First-principles data

NaCaB5O6(OH)6·5H2O in P-1 / rVV10 / C33: 70.9 GPa / C44: 19.7 GPa / C66: 14.8 GPa
CoP3 in Im-3 / r²SCAN / formation energy: -0.51 eV/atom; vs lab value: formation enthalpy = -48.9 kcal/mol (298 K)
L21 Ni2VGa / r²SCAN+D4 / unit cell dimension a: 5.724 Å; vs lab value: a = 5.806 Å (diffraction)
rutile TiO2 in P42/mnm, on the r2SCAN structure / HISS / calculated E_gap: 4.10 eV; vs lab value: band gap = 3.0 eV (rutile, bulk)
rock-salt RbBr in Fm-3m / r²SCAN / bulk modulus: 14 GPa; vs lab value: bulk modulus = 13 GPa (polycrystal, 298 K)
D022 VPt3 / r²SCAN+D3 (remark: in its own antiferromagnetic order) / total magnetic moment per atom: 0.00 μ_B/atom; vs lab value: saturation moment per atom = 0.025 μB (4.2 K, high-field magnetization to 150 kOe)
alpha-WB / PBE+D3 / unit cell dimension a: 3.118 Å / length of lattice vector c: 16.858 Å; vs lab value: a = 3.115, c = 16.93 Å (α, MoB type)
ScNi2 in Fd-3m / PET-OMATPES (a learned potential that was trained on r²SCAN), at its own relaxed structure and not DFT's / formation energy: -0.48 eV/atom; vs lab value: formation enthalpy = -129 kJ/mol (give or take 0.024, by direct synthesis calorimetry)